At the DFT-PBE level, the zinc-blende indium(III) antimonide(110) surface (11.7 Å thin film) shows an electron affinity of 4.0 eV. Experiment gives it an electron affinity of 4.59 eV (single crystal, (110) face, photoelectric threshold minus gap).
According to revPBE+D3(BJ), the (11-20) surface of Zn2SSe (R3m) (7.9 Å film) has an electron affinity of 3.6 eV.
According to HSE06@PBE, the ordered In0.5Ga0.5P0.5As0.5(11-20) surface (R3m) (6.2 Å thin film) has an electron affinity of 4.4 eV.
According to DFT-HSE06, a 2D form of BiSbSe3 (R3m) (1-layer-thick film) (remark: doubtful) has an electron affinity of 4.9 eV.
At the PBEsol+D3(BJ) level, the (100) surface of Ga2AlAs3 (Imm2) (4.1 Å film) shows an electron affinity of 3.6 eV.
At the r2SCAN+rVV10 level, a 2D form of α-tin monoselenide (Pnma) (4L) shows an electron affinity of 3.7 eV. Experimentally, SnSe (orthorhombic (GeS-type, Pnma)) has an electron affinity of 4.03 eV ((100) face, photoemission plus optical absorption).
At the DFT-PBEsol level, the CdPbSeTe(11-20) surface (R3m) (4.3 Å thin film) shows an electron affinity of 3.6 eV.
According to WC, a 2D form of Sc2SeTe2 has an electron affinity of 4.9 eV.
According to DFT-PBEsol, a thin film exposing the (110) face of BaTe (barium telluride) (thickness ≈ 10 Å) has an electron affinity of 2.6 eV.
According to PBE0@PBE, the AlGaInAs3(010) surface (Imm2) (10.4 Å thin film) has an electron affinity of 3.6 eV.
According to DFT-PBEsol, a (001)-oriented surface of CoSbS (cobalt antimony sulfide) (P213) (11.5 Å thin film) has an electron affinity of 4.6 eV.
At the PBE+D3(BJ) level, a 2D form of ZrSe2 (zirconium diselenide) (P63/mmc) (1-layer-thick film) shows an electron affinity of 5.5 eV. In experiments on ZrSe2 (P-3m1), the electron affinity is 5.02 eV ((001) face, photoemission threshold minus known band gap).
According to DFT-PBE, the (0001) surface of InGaO3 (R-3) (4.7 Å film) has an electron affinity of 3.8 eV.
At the DFT-PBEsol level, the Ga3P2As(110) surface (Cmc21) (7.6 Å thin film) shows an electron affinity of 3.8 eV.
According to DFT-PBE, the collapsed tetragonal Ca122(101) surface (I4/mmm) (3.7 Å thin film) (remark: doubtful) has an electron affinity of 4.4 eV.
According to DFT-PBEsol, the ordered Ga0.4Al0.6P0.8As0.2(010) surface (Cm) (5.8 Å thin film) has an electron affinity of 5.2 eV.